Calculated properties

| Compound | Space group | System | Theory | Result | experimental value |
|---|---|---|---|---|---|
| Rb2KFeF5 | Pmm2 | - | r²SCAN+U | E$_{form}$ -2.8 eV atom⁻¹ | - |
| monoclinic C$_{6}$HO$_{6}$N$_{3}$Br$_{2}$ | C2 | - | r²SCAN+D4 | E$_{form}$ 0.0 eV atom⁻¹ | - |
| tetragonal K$_{2}$NaMnF$_{6}$ | I4/mmm | - | r2SCAN | E$_{form}$ -3.0 eV atom⁻¹ | - |
| monoclinic CuTaS$_{3}$ | Cm | without spin polarization | r2SCAN | volume 20 A^3/atom | CuTaS3 (Pnma): volume 19.80 Å³/atom (diffraction) |
| TaNbSe | P4/nmm | - | r²SCAN+rVV10 | magnetic moment 0.0 μB/atom | - |
| triclinic NiSe$_{6}$Cl$_{2}$ | P$\bar{1}$ | - | r²SCAN+rVV10 | magnetic moment 0.0 μB/atom | - |
| tetragonal BaSmIr | P$\bar{4}$2$_{1}$m | - | r2SCAN | volumetric mass density 8.58 g/cm³; total density of states (TDOS) at E$_{F}$ 0.68 per eV per atom | - |
| tetragonal YNbO4 | I41/a | - | PBE | theoretical E$_{g}$ (direct) 4.01 eV | YNbO4 (C2/c): optical gap 4.3 eV (luminescence excitation spectrum) |
| rhombohedral Li$_{6}$Mg$_{4}$O$_{7}$ | R$\bar{3}$m | - | HSE06 | theoretical E$_{g}$ (direct) 6.39 eV | - |
| tetragonal Ti$_{2}$Pd$_{2}$In | P4/mbm | - | r2SCAN | volumetric mass density 8.31 g/cm³; signed distance to the hull of all other phases (positive above) 8 meV/atom; energy of cohesion 4.53 eV atom⁻¹ | - |
| monoclinic CsBaTa$_{2}$S$_{6}$ | C2 | - | HSE06 | theoretical electronic band gap 0.3 eV | - |
| geikielite (MgTiO3) | R-3 | - | r2SCAN | volume 10 A^3/atom | volume 10.25 Å³/atom (diffraction) |
| K2ZrSiO5 | P4/nmm | - | r2SCAN | E$_{form}$ -2.9 eV atom⁻¹ | - |
| orthorhombic NbI$_{2}$Br$_{2}$ | Immm | - | r²SCAN+rVV10 | magnetic moment 0.0 μB/atom | - |
| triclinic OsSi$_{4}$As$_{3}$P | P1 | - | r2SCAN | volume 18 A^3/atom | - |
| monoclinic RbAu$_{2}$Br$_{6}$Cl | Cc | - | HSE06 | theoretical electronic band gap 1.7 eV | - |
| C15 GdMn$_{2}$ | - | - | r²SCAN+rVV10 | volumetric mass density 7.34 g/cm³; signed distance to the hull of all other phases (positive above) 47 meV/atom; energy of cohesion 3.76 eV atom⁻¹; total density of states (TDOS) at E$_{F}$ 0.80 per eV per atom | - |
| ScTeI | Pmmn | - | r²SCAN+rVV10 | magnetic moment 0.0 μB/atom | - |
| β-zirconium nitride bromide | - | - | PBE | volume 21 A^3/atom | ZrNBr (Pmmn): volume 21.37 Å³/atom (diffraction) |
| tetragonal KMoO(PO$_{4}$)Cl | P4/nmm | - | r²SCAN+U | volumetric mass density 3.05 g/cm³; signed distance to the hull of all other phases (positive above) -5 meV/atom | - |
| monoclinic Cu$_{4}$Mn$_{7}$O$_{16}$ | C2/m | - | HSE06 | E$_{form}$ -1.4 eV atom⁻¹ | - |
| rhombohedral K$_{2}$Zr(BO$_{3}$)$_{2}$ | R$\bar{3}$m | - | HSE06 | magnetic moment 0.0 μB/atom | - |
| orthorhombic FrPbI$_{3}$ | Cmcm | - | r²SCAN+rVV10 | volume 46 A^3/atom | - |
| CsAgPo | Cmcm | - | PBE | magnetic moment 0.0 μB/atom | - |